DFT results

## Ga4Al2As3P3 [P3m1]
DFT-HSE06 results
computed E_g: 1.82 eV

## ordered Sn0.4Ge0.6Se0.2Te0.8 [Imm2]
GW (G0W0 from r2SCAN) results
remark: doubtful: the gap is so narrow that the bands may be crossed or inverted
computed E_g: 0.11 eV

## AlB2N3 [Cmc21], at p = 4 GPa
evGW0@PBEsol results
computed E_g: 6.10 eV

## Ta2TiCo9 [P-3m1], biaxially strained by +3% in the (0001) plane, cell otherwise fixed
DFT-HSE06 results
computed E_g: 0.00 eV

## VZn [P21/m]
optPBE-vdW results
computed E_g: 0.00 eV

## WZr2S3Se3 [P3m1]
DFT-HSE06 results
computed E_g: 0.00 eV

## Al2CO [R-3m], (10-10) plane strained biaxially by +1.5%
PBE0 results
computed E_g: 2.26 eV

## ordered Mg0.5Cd0.5GeAs2 [I-4], uniaxial ε_[100] = +2%, ε_⊥ = 0
DFT-HSE06 results
computed E_g: 0.88 eV

## powellite (CaMoO4)
DFT-r2SCAN results
computed E_g: 3.77 eV
lab value: band gap = 4.76 eV (single crystal, optical absorption edge)

## wurtzite InSb, [0001]–[1-100] shear strain: +1.5%
PBEsol+D3(BJ) results
computed E_g: 0.00 eV
lab value: unstrained InSb (sphalerite, F-43m): band gap = 0.18 eV (at Γ)

## In2STe2 [Imm2]
HISS results
computed E_g: 2.28 eV

## KCdP [P63/mmc]
r2SCAN50 results
computed E_g: 3.28 eV